Calculated properties

Formula, Symmetry, Case, experiment, Theory, Remark, Result
TaW2MoN4, "P-3m1, trigonal", "bismuth at the tantalum position, 1 in 4", -, PBEsol, -, density of states within about 0.4 eV of the Fermi level 0.428 states/eV per atom
SnBiSbTe4, "R3m, rhombohedral", "two-dimensional structure, 2 layers", -, r2SCAN, doubtful, electron affinity 4.33 eV
potassium niobate, "R-3, rhombohedral", -, KNbO3 (perovskite type): density = 4.62 g/cm³ (X-ray cell volume), PBE, -, density 3.812 g/cm³; mean distance to the nearest neighbour 2.066 Å; lattice constant a 5.499 Å; lattice constant c 17.97 Å; mean distance from K to its 6 nearest neighbours 2.761 Å
CuAu-ordered AlGaAs2, P-4m2, -, -, r2SCAN, -, volume 22.9 Å³/atom
zirconium titanate(001), "P21, monoclinic", 10.3 Å film, -, PBE, -, mean distance to the nearest neighbour 1.973 Å; distance between the film's outermost nuclei 9.431 Å; shortest distance between two atoms 1.861 Å
Sr2GaTaO6, I4/m, "neutral O vacancy (6-fold site), 30-atom cell", -, PBEsol, -, mean outward shift of the defect site's first shell of neighbours -0.230 Å; largest shift of a host atom 0.489 Å
Ga3Al2AsSb4, "Imm2, orthorhombic", -, -, PBEsol, -, shear modulus (Hill average) 31.79 GPa; Young's modulus (Hill average) 80.04 GPa; Poisson's ratio (Hill average) 0.259; Vickers hardness (empirical estimate) 4.800 GPa; longitudinal speed of sound in a polycrystal 4.431 km/s
Mg2BeCd2Te5, "R3m, rhombohedral", -, -, PBE, -, lattice constant a 4.505 Å; lattice constant c 55.93 Å; density 4.664 g/cm³; mean distance to the nearest neighbour 2.720 Å; shortest distance between two atoms 2.445 Å
Cd2PCl, "P3m1, trigonal", "two-dimensional structure, 3 layers", -, LDA, -, calculated band gap 0.00 eV
Ga5Sb4Bi, R3m, "(11-20) surface, 6.6 Å film", -, PBE, doubtful: the gap is so narrow that the bands may be crossed or inverted, calculated band gap 0.06 eV
Hf2SSe2Te, -, two-dimensional structure, -, rev-vdW-DF2, doubtful, electron affinity 4.88 eV
GaBAs2, "Pmn21, orthorhombic", -, -, PBE, -, highest zone-centre vibration of the computed cell 610.6 cm⁻¹
Sr2MnSnO6, "P-3m1, trigonal", -, -, PBEsol+U, -, largest spin moment on one atom 2.892 μB
W3Ag(010), "Cmmm, orthorhombic", 8.8 Å film, -, PBE, -, work function 4.73 eV
alumotantite (aluminum tantalate), -, -, volume = 10.06 Å³/atom (diffraction), PBEsol, -, volume 10.0 Å³/atom
Ni3In2Sb2(001), "C2/m, monoclinic", 14.9 Å film, -, r2SCAN, -, mean distance to the nearest neighbour 2.531 Å; distance between the film's outermost nuclei 12.87 Å; shortest distance between two atoms 2.440 Å